Computed values

When the lithium beryllium antimonide LiBeSb [P4/nmm, No. 129] is calculated with DFT (PBEsol), the volume is 16.4 Å³ per atom. Experimentally, LiBeSb (P63mc) has a volume of 16.78 Å³/atom (diffraction).

We ran DFT (PBEsol) on LaRu2BGe2 [P4/mmm, No. 123] and found that its lowest optical phonon at the zone centre (negative if imaginary) is 104.5 cm⁻¹, its resistivity from phonons at 300 K (in the basal plane) is 49.02 μΩ cm, its resistivity from phonons at 300 K (along c) is 23.17 μΩ cm, its electron-phonon coupling constant λ is 0.549 and its electrons' mean free path at 300 K is 4.784 nm.

When MgPb4Te4Se [C2/m, No. 12] is calculated with DFT (PBEsol), the volume is 30.8 Å³ per atom.

When TiFeNiAl [F-43m] (+4.5% biaxial strain in the (001) plane) is calculated with LAK, the density of states within about 0.2 eV of the Fermi level is 0.385 states/eV per atom, the mean Fermi velocity is 3.348 10⁵ m/s, the spin polarisation near the Fermi level is 71.73 % and the largest spin moment on one atom is 1.454 μB.